Calculations on K [Im-3m] (-1% biaxial strain in the (001) plane) with optPBE-vdW yield an average volume per atom of 70.7 Å³ per atom. As measured, unstrained K (Im-3m) has a volume of 75.62 Å³/atom (diffraction).
Calculations on HgTl2PbBr4 [C2/m] with r2SCAN meta-GGA yield a shortest Tl nearest-neighbour distance of 3.199 Å and a maximum distance from Tl to its first-shell neighbors of 3.523 Å.
Calculations on CaMgIn2 [Fm-3m] with DFT (PBEsol) yield a speed of sound (longitudinal, polycrystalline) of 3.747 km/s, a v<sub>t</sub> (polycrystal) of 2.058 km/s and an elastic-constant Debye temperature T<sub>D</sub> of 234.9 K.
With PET-MAD-S 1.6 (machine-learned potential), we obtain for Ag<sub>2</sub>HgSiSe<sub>4</sub> [No. 121] an average volume per atom of 25.9 Å³ per atom.
With sX-LDA, we obtain for LiTlCl<sub>2</sub> (lithium thallium chloride) [No. 63] a theoretical electronic band gap of 3.75 eV.
With PET-MAD-S 1.6 (machine-learned potential), we obtain for RhPt [Pm-3m] (remark: without LO-TO splitting) a highest phonon wavenumber at q = 0 (without LO–TO splitting) of 150 cm^-1.
With HSEsol, we obtain for BaAuCuZn intermetallic [No. 160] an electronic density of states near the Fermi level (within about 0.2 eV) of 0.428 states/eV per atom and a Fermi-surface average of v<sub>F</sub> of 7.084 10⁵ m/s.
With OFR2, we obtain for Au3GaBi2 [I4/mmm] an electronic density of states near the Fermi level (within about 0.2 eV) of 0.425 states/eV per atom.
With r2SCAN meta-GGA, we obtain for Pb<sub>4</sub>SiGe<sub>3</sub> [No. 156] (-2.25% (10-10) biaxial strain) an electronic density of states near the Fermi level (within about 0.2 eV) of 0.124 states/eV per atom, a strain energy per atom of 8.955 meV per atom and a direction-averaged in-plane stress σ<sub>ip</sub> (positive for tension) of -2.141 GPa.
Calculations on CdZrO<sub>3</sub> (cadmium zirconium oxide) [No. 62] with DFT (PBEsol) yield a bulk modulus K of 178 GPa.
With WC, we obtain for Al<sub>3</sub>InSe<sub>4</sub> (aluminum indium selenide) [No. 221] (uniaxial strain ∥ [110]: +0.8%) (remark: doubtful) an electronic density of states near the Fermi level (within about 0.2 eV) of 0.494 states/eV per atom.
With DFT (PBEsol), we obtain for Ba<sub>3</sub>In<sub>2</sub>Zn intermetallic [No. 123] (lattice fixed to that of Ba<sub>3</sub>Mg<sub>2</sub>Zn) a theoretical electronic band gap of 0.00 eV.
With HSE06 hybrid DFT, we obtain for Zn<sub>3</sub>Si (zinc silicide) [No. 194] an average volume per atom of 15.8 Å³ per atom.
With r2SCAN+rVV10+SOC, we obtain for V2SSe2Te [P3m1] a theoretical electronic band gap of 0.00 eV.
Calculations on MgZnO2 [C2/m] (-2% uniaxial strain along [010]) with mBJ yield a theoretical lowest direct band-gap energy E<sub>dir</sub> of 4.349 eV. Experimentally, MgZnO2 (alloy, P63mc) has a band gap of 4.5 eV (film).
With r2SCAN meta-GGA, we obtain for Ru<sub>5</sub>Co intermetallic [No. 123] (remark: doubtful) a maximum atom-resolved spin moment of 1.870 μB.
Calculations on NiGaP (nickel gallium phosphide) [No. 216] with SOGGA11 yield an electronic density of states near the Fermi level (within about 0.2 eV) of 0.344 states/eV per atom, a Fermi-surface average of v<sub>F</sub> of 5.688 10⁵ m/s, a Hill shear modulus of 18.09 GPa, a modulus of elasticity (Hill average) of 51.43 GPa, a C<sub>11</sub> of 124.4 GPa and a C<sub>12</sub> of 101.9 GPa.
Calculations on Al<sub>2</sub>GaB<sub>2</sub>P<sub>5</sub> [No. 8] with DFT (PBEsol) yield a lowest q = 0 optical phonon frequency ν<sub>opt</sub> (minus sign if imaginary) of 97.31 cm^-1.
With HSE06 hybrid DFT, we obtain for Mg<sub>4</sub>SnSe<sub>2</sub>Te<sub>3</sub> [No. 160] (-1% (0001) biaxial strain) a theoretical lowest direct band-gap energy E<sub>dir</sub> of 1.616 eV.
Calculations on cubic BaFeO3 [Pm-3m] with DFT-LDA yield a net spin moment of 0.69 μB per atom. Measurements on it find a saturation moment per atom of 0.7 μB (cubic perovskite, powder, in a saturating field, magnetisation).
With r2SCAN+D3(BJ), we obtain for ZrTa<sub>3</sub>Si<sub>4</sub>Te<sub>4</sub> [No. 107] (+2.4% biaxial strain parallel to (001), zero out-of-plane strain) a lowest q = 0 optical phonon frequency ν<sub>opt</sub> (minus sign if imaginary) of 68.97 cm^-1.
Calculations on CrB-type YSi with HISS (remark: without LO-TO splitting) yield a highest phonon wavenumber at q = 0 (without LO–TO splitting) of 357 cm^-1.
With DFT (PBEsol), we obtain for Cs<sub>2</sub>AuSb (cesium gold antimonide) [No. 63] a m<sub>e</sub>* of 0.49 m_e.
With Hartree-Fock, we obtain for CsNdS<sub>2</sub> (cesium neodymium sulfide) [No. 194] (at 2 GPa) a net spin moment of 0.75 μB per atom.